{"compound": "CdNb₂Ti", "space_group": "P4₂/mmc, #131", "method": "DFT (PBEsol)", "volume [Å³ per atom]": 18}
{"compound": "Hf2Ti2Fe3Ir", "space_group": "P4mm", "system": "2 + 2 superlattice", "method": "DFT-LDA", "remark": "doubtful: the cells may be in different spin or electronic states, so their differences needn't come from the stated change", "net moment [μB per atom]": 0.0}
{"compound": "LiHg2InSe2S2", "space_group": "P-4", "system": "2 + 2 superlattice", "method": "rSCAN", "energy of formation [eV per atom]": -0.7}
{"compound": "RuPSe", "space_group": "P2₁/c, #14", "method": "mTASK", "mean electron mass [electron masses]": 1.10}
{"compound": "SnPbO2", "space_group": "Pbcm", "system": "2 + 2 superlattice", "method": "DD-RSH-CAM", "calculated band gap [eV]": 2.3}
{"compound": "GaCo₂BaAs", "space_group": "Cmme, #67", "system": "m/n superlattice, m = 2, n = 2", "method": "DFT (PBEsol)", "energy of formation [eV per atom]": -0.4}
{"compound": "CdTi₂", "space_group": "I4/mmm, #139", "method": "DFT (r2SCAN)", "energy of formation [eV per atom]": -0.1}
{"compound": "Co₂NiFeZr₈", "space_group": "P422, #89", "system": "m/n superlattice, m = 1, n = 1", "method": "EAM (force field)", "remark": "doubtful: it relaxed to a cell whose proportions differ from the given one's by over 8%", "shear modulus (Hill average) [GPa]": 37.53, "Young's modulus (Hill average) [GPa]": 102.6, "Poisson's ratio (Hill average)": 0.366, "longitudinal speed of sound in a polycrystal [km/s]": 4.913, "transverse speed of sound in a polycrystal [km/s]": 2.255, "elastic Debye temperature [K]": 288.4}
{"compound": "Y₂SiGe", "space_group": "Amm2, #38", "system": "m/n superlattice, m = 3, n = 3", "method": "DFT (r2SCAN)", "density [g/cm³]": 5.210, "mean distance to the nearest neighbour [Å]": 2.753, "lattice constant a [Å]": 11.68, "lattice constant b [Å]": 4.284, "lattice constant c [Å]": 10.65, "mean distance from Si to its 2 nearest neighbours [Å]": 2.516}
{"compound": "Co4Ag2AlSn", "space_group": "P4/mmm", "system": "1 + 1 superlattice", "method": "MACE-MPA-0 (machine-learned potential)", "remark": "doubtful: it relaxed to a cell whose proportions differ from the given one's by over 8%", "elastic constant C44 [GPa]": 103.8, "Poisson's ratio (Hill average)": 0.369, "longitudinal speed of sound in a polycrystal [km/s]": 4.500, "transverse speed of sound in a polycrystal [km/s]": 2.053, "elastic Debye temperature [K]": 286.2}
{"compound": "Zn₂Rb₂AsP", "space_group": "P-6m2, #187", "system": "m/n superlattice, m = 1, n = 1", "method": "DFT-LDA", "calculated band gap [eV]": 0.4}
{"compound": "ScKO₂", "space_group": "P6₃/mmc, #194", "method": "MGGAC", "onset of strong absorption (10 per μm) [eV]": 5.284, "reflectance at 589 nm [%]": 9.649, "refractive index at 589 nm": 1.901, "extinction coefficient at 589 nm": 0.000, "refractive index at 193 nm": 1.996, "extinction coefficient at 193 nm": 0.709}
{"compound": "GaYSiGe", "space_group": "P4/mmm, #123", "system": "m/n superlattice, m = 1, n = 1", "method": "hybrid DFT (HSE06)", "density of states within about 0.4 eV of the Fermi level [states/eV per atom]": 0.338}
{"compound": "TiZrMg₂O₆", "space_group": "R3, #146", "system": "m/n superlattice, m = 2, n = 2", "method": "DFT (PBEsol)", "energy of formation [eV per atom]": -3.1}
{"compound": "LaCmBr3Cl3", "space_group": "P-6", "system": "1 + 1 superlattice", "method": "DFT (PBEsol)", "volume [Å³ per atom]": 27}
{"compound": "Ag₂SiSTe₂", "space_group": "Cmc2₁, #36", "method": "PET-OMat-S (machine-learned potential)", "bulk modulus [GPa]": 40}
{"compound": "CuHg2BS4", "space_group": "I-4", "method": "DFT (r2SCAN)", "volume [Å³ per atom]": 19}
{"compound": "Ca2AuO3", "space_group": "C2/m", "method": "DFT (r2SCAN)", "volume [Å³ per atom]": 14}
{"compound": "NbLaO₄", "space_group": "Cmc2₁, #36", "method": "WC", "remark": "doubtful: it includes the strain energy of another functional's geometry", "energy of formation [eV per atom]": -3.3}
{"compound": "Sc4Mn2Fe2Si3Ge", "space_group": "Pm", "system": "2 + 2 superlattice", "method": "r2SCAN+rVV10", "net moment [μB per atom]": 1.0}
{"compound": "zincblende SiGe", "method": "MACE-MPA-0 (machine-learned potential)", "Vickers hardness (empirical estimate) [GPa]": 6.478, "longitudinal speed of sound in a polycrystal [km/s]": 5.862, "transverse speed of sound in a polycrystal [km/s]": 3.337, "elastic Debye temperature [K]": 395.9}
{"compound": "GaSe", "system": "sheet, parallel-stacked bilayer with Se directly above non-interfacial Se", "method": "PBEsol+D3(BJ)", "ionization potential [eV]": 5.3}
{"compound": "PtCu3", "space_group": "Pm-3m", "method": "RPA@PBEsol", "remark": "doubtful: it includes the strain energy of another functional's geometry", "energy of formation [eV per atom]": -0.2, "experiment": "formation enthalpy -43.2 kJ/mol, or -0.112 eV per atom"}
{"compound": "ScN", "space_group": "P42/mnm", "method": "GAM", "volume [Å³ per atom]": 15, "experiment": "ScN (Fm-3m): volume 10.94 Å³/atom (diffraction)"}